DFT results

According to r²SCAN+rVV10, TaNbO5 (Cc, #9) has a computed width of the largest electronic gap close to EF of 3.301 eV and a computed E_LUMO − E_HOMO of 3.301 eV.

According to r²SCAN, MgCu2O3 (Pmmn, #59) has an a of 4.021 Å, a b-axis length of 9.350 Å and a unit-cell edge length c of 3.179 Å. Measurements on it find a = 4, b = 9.35, c = 3.19 Å (diffraction, on the paper's own axes).

At the PBEsol level, the Pb3Se2Te (1 1 0) surface (P2/m, #10) (t_film = 3.8 Å) shows an EA of 4.00 eV.

According to HSE06, the (010) surface of AgAuS2 (C2/m) (3.6 Å film) has a computed Eg of 0.00 eV.

According to r²SCAN+rVV10, Na6CrFeSi2C2O14 (Pm) (remark: not the ground state) has a magnetization M of 0.31 μB/atom.

According to PBEsol, the IrSn4 (1 0 0) surface (P4/nbm, #125) (t_film = 6.3 Å) has a work function φ of 4.18 eV.

According to r²SCAN, a neutral Nb vacancy in Nb6PtAl (Pm-3) (32-atom cell) has a mean density of states in a window of roughly ±0.4 eV centred on EF of 0.999 states/eV per atom.

At the r²SCAN level, the (10-10) surface of NbMoCo4 (P-3m1) (8.1 Å film) shows a mean density of states in a window of roughly ±0.2 eV centred on EF of 1.107 states/eV per atom and a spin polarization near EF of -31.61 %.